{"formula": "CsCl-type MnRh", "xc": "r²SCAN", "remark": "the magnetic order is undecided", "largest atomic moment [μB]": 3.90, "magnetisation [T]": 0.00, "size of the spin polarisation at Fermi level [%]": 0.00, "lead of parallel spins over the best other order [meV per magnetic atom]": -1, "experimental value": "MnRh (tetragonal CuAu (L1_0) type, P4/mmm): ordered moment 2.3 μB (for Mn, 77 K, neutron diffraction)"}
{"formula": "cubic Co₂ZrAl", "sg": "Fm3̄m", "xc": "the RPA on formation and cohesion (on r2SCAN's orbitals)", "cohesive energy by the RPA [eV per atom]": 4.81}
{"formula": "triclinic Bi₂O₂(SO₃)", "sg": "P1", "xc": "HSE", "calculated band gap [eV]": 3.22}
{"formula": "hexagonal Ir₆Sn₅B₂", "sg": "P6̄2m", "xc": "the RPA on formation and cohesion (on r2SCAN's orbitals)", "remark": "from white Sn", "formation energy by the RPA [eV per atom]": -0.345}
{"formula": "hexagonal RbScO₂", "sg": "P6₃/mmc", "xc": "AFQMC on cohesion (against r2SCAN)", "correction by AFQMC to the cohesive energy [eV per atom]": -0.04}
{"formula": "chalcopyrite LiInSe2", "sg": "I-42d", "xc": "HSE", "calculated band gap [eV]": 2.57, "experimental value": "LiInSe2 (Pna21): band gap 2.83 eV (300 K, UV-vis-NIR transmission)"}
{"formula": "orthorhombic Y₃Pd", "sg": "Pnma", "case": "(021) surface plane", "xc": "r²SCAN", "surface energy [J/m2]": 1.13}
{"formula": "orthorhombic BaO₃", "sg": "Aea2", "case": "(120) surface plane", "xc": "r²SCAN", "remark": "may be polar", "surface energy [J/m2]": 0.66}